Simulation summary

V₂Ca₃O₈ (R3̄m, no. 166) was studied in GW (G0W0 from r2SCAN), where its calculated minimum direct energy gap equals 6.10 eV, its quasiparticle renormalization factor Z at the VBM equals 0.76 and its spectral weight of the quasiparticle peak at the CBM equals 0.76. In the lab, V2Ca3O8 (R3c) shows an optical gap of 3.55 eV (powder, UV-vis diffuse reflectance onset).
SnHgF₆ (R3̄, no. 148) was studied in HSE06, where its calculated minimum direct energy gap equals 4.51 eV, its calculated SOC-corrected band gap equals 4.37 eV and its calculated minimum direct band gap with spin-orbit coupling equals 4.37 eV.